Computed values

formula & space group & lab value & method & remark & result \\
\hline
Ta$_{3}$V$_{3}$N$_{4}$ & P4mm & - & HSE06 & - & calculated band gap 0.00 eV \\
Mo$_{4}$C$_{3}$ & R3m & - & PBEsol & - & lowest optical phonon at the zone centre (negative if imaginary) 89.80 cm⁻¹; resistivity from phonons at 300 K (in the basal plane) 33.48 μΩ cm; resistivity from phonons at 300 K (along c) 132.8 μΩ cm; electron-phonon coupling constant λ 0.651; electrons' mean free path at 300 K 2.784 nm \\
Ni2PdInSn2 & Imma & - & PBEsol & - & longitudinal speed of sound in a polycrystal 4.639 km/s; transverse speed of sound in a polycrystal 2.387 km/s; elastic Debye temperature 304.0 K \\
Cs$_{2}$LaBiTe$_{4}$ & P2/m & - & r2SCAN & without LO-TO splitting & top optical phonon 137 cm⁻¹ \\
Zr$_{6}$Ni$_{2}$ON & C2/m & - & HSE06 & - & density of states within about 0.4 eV of the Fermi level 0.430 states/eV per atom; energy of mixing from Zr3NiO and Zr3NiN in the Cmcm structure -5.417 meV/atom \\
KO & P$\bar{6}$2m & KO (Cmce): volume 19.10 Å³/atom (diffraction) & BEEF-vdW & - & volume 19.5 Å³ per atom \\
ordered SnS$_{0.8}$Se$_{0.2}$ & I4/mmm & - & PET-OMAD-S (machine-learned potential) & - & bulk modulus 57 GPa \\
CdGePSb & I212121 & - & PBEsol & without LO-TO splitting & top optical phonon 326 cm⁻¹ \\